Simulation summary

crystal	symmetry	case	functional	remark	result	observed
Na6MnCl8	Fm-3m	-3% uniaxial strain along [110]	MACE-MPA-0 (machine-learned potential)	-	energy relative to the unstrained cell 2.057 meV/atom; uniaxial stress, positive in tension -0.917 GPa	-
RuNiAl2	P4/mmm	+1.6% biaxial strain in the (001) plane	GGA-PBEsol	-	volume 12.9 Å³ per atom	-
cubic IrPb	Pm-3m, #221	-	MS2	doubtful: it includes the strain energy of another functional's geometry	formation energy 0.61 eV per atom	-
monoclinic ordered InP0.4As0.6	C2, #5	-	rSCAN	-	calculated band gap 0.41 eV	InP0.4As0.6 (alloy, F-43m): band gap 0.79 eV (film, 77 K, photoluminescence)
monoclinic Tl2ZnTiS4	C2/m, #12	under +4.5% shear between [100] and [010]	GGA-PBE	-	hole mass (harmonic mean over directions) 0.546 m_e; energy relative to the unstrained cell 3.066 meV/atom; shear stress 0.965 GPa	-
4H-carborundum	-	+2.4% [1-100] uniaxial strain, lateral dimensions fixed	GGA-PBEsol	-	static dielectric constant 10.8	unstrained SiC (4H, P63mc): static permittivity 9.7 (300 K)
hexagonal TiMo3S8	P-6m2, #187	-1% (0001) biaxial strain	rev-vdW-DF2	-	energy relative to the unstrained cell 2.920 meV/atom; mean in-plane stress, positive in tension -2.641 GPa	-
tetragonal LaYPt4Ga4	P4mm, #99	+2% (001) biaxial strain	r2SCAN meta-GGA	doubtful	density of states at the Fermi level 0.608 states/eV per atom; energy relative to the unstrained cell 2.028 meV/atom	-
Sc4AlGaN6	C2	-	GGA-PBE	-	static dielectric constant 51.0	-
cubic ScHfFe4	F-43m, #216	-	GGA-PBEsol	-	formation energy -0.34 eV per atom	-
Rb4PBr	P-6m2	on the lattice of Rb4PCl	RPBE	-	calculated smallest direct gap 0.575 eV	-
hexagonal ordered Si0.5Ge0.5	P6_3mc, #186	-3% (0001) biaxial strain	DFT-LDA	-	energy relative to the unstrained cell 26.57 meV/atom; mean in-plane stress, positive in tension -7.200 GPa	-
rhombohedral LuAu3Al7	R-3c, #167	+0.5% strain applied along the [11-20] axis	GGA-PBE	-	volume 18.0 Å³ per atom	unstrained LuAu3Al7 (R-3c): volume 17.52 Å³/atom (diffraction)
TlGaAlP3	Imm2	-	GGA-PBEsol	-	mean electron effective mass 0.08 electron masses	-
Ba3TaTi2O9	P4/mmm	at 9 GPa	r2SCAN meta-GGA	-	change in volume -4.517 %	-
trigonal ordered Hg0.5Zn0.5S	P3m1, #156	P3m1-ordered, unlike-pair fraction 12%	PET-OMat-S (machine-learned potential)	-	energy relative to the P3m1 order with 25% unlike pairs -0.786 meV/atom	-
BaB6	Pm-3m	-3.6% biaxial strain in the (110) plane	GGA-PBEsol	-	density 4.661 g/cm³; mean distance to the nearest neighbour 1.881 Å; shortest distance from B to its first shell of neighbours 1.656 Å; longest distance from B to its first shell of neighbours 1.778 Å; strain normal to the (110) plane 1.544 %	unstrained BaB6 (cubic, Pm-3m): density 4.36 g/cm³ (289 K)
rhombohedral Na2Mn3TaO8	R-3m, #166	-	GGA-PBEsol	not the ground state	net magnetic moment 0.86 μB per atom	-
tetragonal Ta3V3N4	P4mm, #99	-	GGA-PBE	-	volume 11.1 Å³ per atom	-
SnO	Cmc21	-	DFT-LDA	doubtful: it relaxed to a cell whose proportions differ from the given one's by over 8%	volume 16.4 Å³ per atom	volume 19.88 Å³/atom (diffraction)
tetragonal RhHgPb4	I422, #97	-	r2SCAN meta-GGA	-	calculated band gap 0.00 eV	-
trigonal ordered Sn0.25Si0.75	P3m1, #156	-	GGA-PBE	-	volume 24.0 Å³ per atom	-
SnGe7	Cm	at 1 GPa	GGA-PBE	-	calculated band gap 0.00 eV	SnGe7 (alloy, Fd-3m): band gap 0.46 eV (film, 295 K, photoluminescence peak)
tetragonal ordered Ge0.25Sn0.75O2	P-4m2, #115	-	rigid-ion Morse (force field)	-	volume 12.5 Å³ per atom	-
rhombohedral SrAl2SnO6	R32, #155	-	HSEsol	-	calculated smallest direct gap 1.932 eV	-
monoclinic manganese dichloride	C2/m, #12	-	SevenNet-0 (machine-learned potential)	doubtful: it includes the strain energy of another functional's geometry	formation energy -1.18 eV per atom	MnCl2 (trigonal, R-3m): formation enthalpy -481 kJ/mol, or -1.66 eV/atom (298 K)
monoclinic ordered Cd0.25Zn0.75S	Cm, #8	at 12 GPa	GGA-PBE	-	hole mass (harmonic mean over directions) 0.465 m_e	-
omega-phase titanium	-	+1.6% biaxial strain parallel to (11-20), zero out-of-plane strain	MACE-MPA-0 (machine-learned potential)	-	lowest optical phonon at the zone centre (negative if imaginary) 83.95 cm⁻¹	-
trigonal Mg2ZnO3	P-3m1, #164	-1.6% (0001) biaxial strain	GGA-PBEsol	-	lowest optical phonon at the zone centre (negative if imaginary) 141.7 cm⁻¹; mean electronic relative permittivity 3.675; long-wavelength refractive index (mean over directions) 1.917; birefringence (extraordinary less ordinary index) -0.005	-
tetragonal Hf2CN	P4/mmm, #123	-2.4% biaxial strain parallel to (001), zero out-of-plane strain	GGA-PBEsol	-	lowest optical phonon at the zone centre (negative if imaginary) 165.6 cm⁻¹	-
tetragonal BaPbHf2O6	P4/mmm, #123	-	GGA-PBE	-	calculated smallest direct gap 3.758 eV	-
beta-tin monotelluride	-	-	SevenNet-l3i5 (machine-learned potential)	-	volume 33.0 Å³ per atom	volume 31.55 Å³/atom (diffraction)